Simulation summary

Within r2SCAN, La₆P₂Se₃S (C2, no. 5) is found to have a volume per atom of 27.8 Å³ per atom.
Within GAM, CaNi₃Al₂ (P6/mmm, no. 191) is found to have a volume per atom of 15.3 Å³ per atom.
Within EAM (force field), Ti2W3 (R-3m) (+3% biaxial strain in the (0001) plane) is found to have a volume per atom of 17.5 Å³ per atom.
SrCaHg₂Sn₂ (P3m1, no. 156) was studied in r2SCAN, where its volume per atom equals 27.8 Å³ per atom.
SnSi₂Ge₃ (Cm, no. 8) (+2% biaxial strain in the (001) plane) was studied in PET-OMAD-S (machine-learned potential), where its volume per atom equals 24.0 Å³ per atom.
Within SevenNet-0 (machine-learned potential), RbLiPdF₆ (P312, no. 149) is found to have a volume per atom of 16.9 Å³ per atom.
Within optB86b-vdW, delafossite silver indium oxide (R3̄m, no. 166) (+1.2% uniaxial strain along [1-100]) is found to have a volume per atom of 15.0 Å³ per atom. In the lab, unstrained AgInO2 (R-3m) shows a volume of 14.63 Å³/atom (diffraction).
Se₄O₉ (R3̄, no. 148) (-1% biaxial strain in the (0001) plane) was studied in MACE-MPA-0+D3(BJ) (machine-learned potential), where its volume per atom equals 13.1 Å³ per atom.